First-principles data

MnP-type platinum monosilicide / DFT (LDA) / volume 14.7 Å³ per atom; vs experiment: volume = 14.95 Å³/atom (diffraction)
Mg<sub>2</sub>Cd<sub>3</sub>O<sub>5</sub> (I-4m2, No. 119), pressure: 12 GPa / PET-OMat-S (machine-learned potential) / volume 13.6 Å³ per atom
high quartz (silicon(IV) oxide), +3% [1-100] uniaxial strain / non-SCC DFTB (tight binding) / volume 13.1 Å³ per atom; vs experiment: unstrained SiO2 (P6222): volume = 13.23 Å³/atom (diffraction)
SnPb<sub>3</sub>Si (R3m, No. 160) / DFT-PBE / volume 36.8 Å³ per atom